Computed values

Q: What does GGA-PBEsol give for hexagonal titanium aluminum nitride (Ti₄AlN₃) (No. 194) (under biaxial strain of -2.4% in the (0001) plane)?
A: The lattice constant a is 2.894 Å, the lattice constant c is 23.57 Å, the density is 5.058 g/cm³, the mean distance to the nearest neighbour is 2.145 Å, the shortest distance from N to its first shell of neighbours is 2.029 Å and the longest distance from N to its first shell of neighbours is 2.098 Å.
As measured, unstrained Ti4AlN3 (413 MAX phase, P63/mmc) has a density of 4.7 g/cm³. As measured, unstrained Ti4AlN3 (P63/mmc) has a = 2.988 Å (powder, X-ray diffraction).

Q: What does HISS+SOC give for C12H12S4 (C2/m) (at 4.5 GPa)?
A: The calculated band gap is 2.94 eV.

Q: What does r2SCAN-L give for Fe5Ga2Si (I4/mmm) (+1.5% biaxial strain in the (001) plane)?
A: The net magnetic moment is 0.29 μB/atom.

Task: estimate the r²SCAN result for In2S3 (R-3c) (-1% uniaxial strain along [11-20]).
Answer: volume 22.3 Å³/atom
Experimentally, unstrained In2S3 (R-3c) has a volume of 21.83 Å³/atom (diffraction).

Task: estimate the MS-B86bl result for hexagonal cadmium platinum gallium germanide (Cd₃PtGa₃Ge₂) (No. 189) (pressurized to 3 GPa).
Answer: volume 18.4 Å³/atom

Task: estimate the GGA-PBEsol result for rhombohedral Al₂B₃P₄As (No. 160).
Answer: volume 15.3 Å³/atom

Q: What does mTASK give for tetragonal ordered SnS₀.₄Se₀.₂Te₀.₄ (No. 107)?
A: The reflectance at 589 nm is 53.18 %, the refractive index at 589 nm is 4.706, the extinction coefficient at 589 nm is 2.765, the refractive index at 193 nm is 1.041 and the extinction coefficient at 193 nm is 1.782.

Q: What does SCAN give for rhombohedral CsO₃Cl (No. 160)?
A: The mean electron effective mass is 1.38 m_e.

Task: estimate the HSE result for orthorhombic intermetallic LaPdPb₂ (No. 63).
Answer: formation energy -0.68 eV/atom

Q: What does MACE-MPA-0 (machine-learned potential) give for tetragonal zinc lanthanum carbide (ZnLa₂C₂) (No. 139) (remark: without LO-TO splitting)?
A: The highest zone-center phonon frequency is 532 cm-1.

Task: estimate the r2SCAN+SOC result for rhombohedral intermetallic Ag₈In₃Sn (No. 160) (remark: doubtful: the k-mesh, or the interpolation on it, may be too coarse).
Answer: density of states within about 0.4 eV of the Fermi level 0.326 states/eV per atom

Q: What does SCAN give for bcc Sn (No. 229) (pressurized to 3 GPa)?
A: The volume is 25.3 Å³/atom.
Experimentally, Sn (I41/amd) at ambient pressure has a volume of 27.05 Å³/atom (diffraction).